{"compound": "Ni2PtIrSi4", "space_group": "Pm", "method": "DFT (r2SCAN)", "lattice constant a [Å]": 5.288, "lattice constant b [Å]": 3.481, "lattice constant c [Å]": 5.834, "density [g/cm³]": 9.542, "mean distance to the nearest neighbour [Å]": 2.349, "β of the conventional cell [°]": 90.28}
{"compound": "rocksalt YN", "space_group": "Fm-3m", "method": "DFT (PBEsol)", "lattice constant a [Å]": 4.855, "density [g/cm³]": 5.972, "mean distance to the nearest neighbour [Å]": 2.428, "shortest distance from Y to another atom [Å]": 2.428, "expt.": "a = 4.877 Å (NaCl type, 296 K), density 5.9 g/cm³ (cubic, theoretical (fully dense) density)"}
{"compound": "Ni2CoFe", "space_group": "Pmma", "system": "+0.8% equibiaxial strain in (001)", "method": "DFT (PBEsol)", "lattice constant a [Å]": 4.959, "lattice constant b [Å]": 3.503, "lattice constant c [Å]": 4.911, "density [g/cm³]": 9.038, "mean distance to the nearest neighbour [Å]": 2.449, "shortest distance from Co to its first shell of neighbours [Å]": 2.456}
{"compound": "AgAsSe2", "space_group": "R-3m", "method": "DFT (r2SCAN)", "lattice constant a [Å]": 3.893, "lattice constant c [Å]": 19.59, "density [g/cm³]": 6.601, "mean distance to the nearest neighbour [Å]": 2.753, "shortest distance from As to its first shell of neighbours [Å]": 2.728, "longest distance from As to its first shell of neighbours [Å]": 2.728, "expt.": "a = 3.915, c = 20.376 Å (diffraction)"}
{"compound": "Zn4HgSe4Te", "space_group": "Imm2", "system": "+2.4% equibiaxial strain in (001)", "method": "DFT (PBE)", "lattice constant a [Å]": 4.289, "lattice constant b [Å]": 4.290, "lattice constant c [Å]": 28.88, "density [g/cm³]": 5.659, "mean distance to the nearest neighbour [Å]": 2.556, "shortest distance from Te to its first shell of neighbours [Å]": 2.654}
{"compound": "InSb-IV", "space_group": "Cmcm", "method": "DFT (PBEsol)", "lattice constant a [Å]": 6.023, "lattice constant b [Å]": 6.236, "lattice constant c [Å]": 17.28, "density [g/cm³]": 7.263, "mean distance to the nearest neighbour [Å]": 2.994, "expt.": "InSb (cubic, F-43m): density 5.775 g/cm³ (300 K)"}
{"compound": "GeSi7C8", "space_group": "R3m", "system": "-0.8% equibiaxial strain in (0001)", "method": "DFT (r2SCAN)", "lattice constant a [Å]": 3.072, "lattice constant c [Å]": 60.91, "density [g/cm³]": 3.655, "mean distance to the nearest neighbour [Å]": 1.883, "shortest distance from Si to its first shell of neighbours [Å]": 1.879, "longest distance from Si to its first shell of neighbours [Å]": 1.892}
{"compound": "GaMoAs", "space_group": "I4mm", "system": "+1.6% equibiaxial strain in (110)", "method": "DFT (PBEsol)", "lattice constant a [Å]": 3.296, "lattice constant c [Å]": 8.464, "density [g/cm³]": 8.691, "mean distance to the nearest neighbour [Å]": 2.644, "shortest distance from Mo to its first shell of neighbours [Å]": 2.613, "longest distance from Mo to its first shell of neighbours [Å]": 3.296}
{"compound": "L12 NiFe3", "space_group": "Pm-3m", "method": "DFT (PBEsol)", "lattice constant a [Å]": 3.481, "density [g/cm³]": 8.906, "mean distance to the nearest neighbour [Å]": 2.461}
{"compound": "InPd", "space_group": "Pm-3m", "system": "P = 7.5 GPa", "method": "DFT (PBEsol)", "lattice constant a [Å]": 3.198, "density [g/cm³]": 11.24, "mean distance to the nearest neighbour [Å]": 2.769, "shortest distance from In to its first shell of neighbours [Å]": 2.769, "longest distance from In to its first shell of neighbours [Å]": 2.769, "change in volume [%]": -4.667, "expt.": "InPd (CsCl type, Pm-3m) at ambient pressure: a = 3.246 Å"}
{"compound": "WTaS4", "space_group": "P-6m2", "system": "+1.5% equibiaxial strain in (0001)", "method": "r2SCAN+D3(BJ)", "lattice constant a [Å]": 3.294, "lattice constant c [Å]": 12.24, "density [g/cm³]": 7.118, "mean distance to the nearest neighbour [Å]": 2.447, "shortest distance from S to its first shell of neighbours [Å]": 2.433, "longest distance from S to its first shell of neighbours [Å]": 2.460}
{"compound": "Pb7S6Se", "space_group": "C2/m", "system": "-1% uniaxial strain along [001]", "method": "DFT (r2SCAN)", "lattice constant a [Å]": 18.54, "lattice constant b [Å]": 4.260, "lattice constant c [Å]": 10.29, "density [g/cm³]": 7.574, "mean distance to the nearest neighbour [Å]": 2.982, "shortest distance from Pb to its first shell of neighbours [Å]": 2.972}